First-principles data

AlPt (space group R-3m), in the NiPt lattice | PBEsol | density of states within about 0.2 eV of the Fermi level 0.330 states/eV per atom | mean Fermi velocity 8.073 10⁵ m/s
Li2SrGeS4 (space group I-42m), ε_biax = +0.8% in the (001) plane | GLLB-SC | calculated band gap 3.69 eV [experiment: unstrained Li2SrGeS4 (I-42m): band gap 3.75 eV (powder, optical absorption edge)]
Pd3PtGe2Si2 (space group Pm) | AM05 | formation energy -0.56 eV per atom
Mg3ZnS3Se (space group Pmm2), ε_biax = -1% in the (001) plane | PBE | mean electron effective mass 0.23 electron masses
Cd4TeSe2S (space group P-42m) | PET-OMat-S+D3(BJ) (machine-learned potential) | elastic constant C44 19.69 GPa | Poisson's ratio (Hill average) 0.375 | longitudinal speed of sound in a polycrystal 3.475 km/s | transverse speed of sound in a polycrystal 1.554 km/s | elastic Debye temperature 169.5 K
moissanite-6H (silicon carbide), ε_biax = +4.5% in the (0001) plane | GFN1-xTB (tight binding) | hole mass (harmonic mean over directions) 0.758 m_e | energy relative to the unstrained cell 64.20 meV/atom | mean in-plane stress, positive in tension 18.72 GPa [experiment: unstrained SiC (6H, P63mc): hole mass 1 m_e (single overall value)]
SnGeSSe, ultrathin sheet | PBEsol (remark: doubtful) | electron affinity 3.89 eV
TaNb2CN2 (space group Immm), uniaxially strained by +0.5% along [010] | PBE | density of states within about 0.2 eV of the Fermi level 0.428 states/eV per atom
Sc4AlGaN6 (space group C2/m), ε_biax = +2.4% in the (001) plane | LDA (VWN) | calculated band gap 0.50 eV
Ba2SnZrO6 (space group P4/mmm) | SevenNet-l3i5 (machine-learned potential) | formation energy -2.72 eV per atom
InAlAsSb (space group Pm) | r2SCAN | lowest optical phonon at the zone centre (negative if imaginary) 45.40 cm⁻¹
Mg5SeTe4 (space group I-4) | PET-OMat-S+D3(BJ) (machine-learned potential) (remark: without LO-TO splitting) | highest zone-center phonon frequency 287 cm⁻¹
CsRbTeI6 (space group F-43m), +4.5% uniaxial strain along [001] | PBE | energy relative to the unstrained cell 2.284 meV/atom | uniaxial stress, positive in tension 0.356 GPa
wurtzite GaP (space group P63mc), +1.6% biaxial strain in the (10-10) plane, other dimensions held | GFN1-xTB (tight binding) | energy relative to the unstrained cell 5.767 meV/atom | mean in-plane stress, positive in tension 2.473 GPa
Li2PbO2 (space group C2/c) | PBE0 | calculated smallest direct gap 4.221 eV
fluorite MgF2 (space group Fm-3m), -1% uniaxial strain along [110] | PBE0@PBE | calculated band gap 9.16 eV [experiment: unstrained MgF2 (P42/mnm): band gap 12.4 eV (reflectance)]
Hf3PtS8 (space group P2/m) | PBE+D3(BJ) | mean electron effective mass 0.69 electron masses
TaVC2 (space group P4/mmm), in the TaNbC2 lattice | PBE | bulk modulus 212 GPa
Sr3Fe2O5 (space group Immm), ε_biax = -1% in the (001) plane | PBEsol | longest distance from Fe to its first shell of neighbours 1.922 Å | strain normal to the (001) plane 0.562 %
ScInN2 (space group P4/mmm) | PW91 | mean electron effective mass 0.12 electron masses
AuCu3Sn4 (space group C2/m) | PBEsol | lattice constant a 12.49 Å | lattice constant b 4.193 Å | lattice constant c 7.223 Å | density 9.252 g/cm³ | mean distance to the nearest neighbour 2.589 Å | β of the conventional cell 125.1 °
Ge2V2Te5 (space group P3m1) | HSEsol | largest spin moment on one atom 2.682 μB
PbSi9 (space group I-4) | WC | mean electron effective mass 0.26 electron masses
alpha-cristobalite germania (space group P4_12_12) | r2SCAN | elastic constant C44 46.69 GPa | Poisson's ratio (Hill average) 0.057 | longitudinal speed of sound in a polycrystal 3.735 km/s | transverse speed of sound in a polycrystal 2.559 km/s | elastic Debye temperature 338.6 K [experiment: GeO2 (amorphous, vitreous): Poisson's ratio 0.19 (77 K); GeO2 (rutile, P42/mnm): longitudinal speed of sound 8.56 km/s (293 K, Hill average of single-crystal elastic constants, ultrasonic pulse), transverse speed of sound 4.9 km/s (298 K); GeO2 (tetragonal, P42/mnm): Debye temperature 870 K]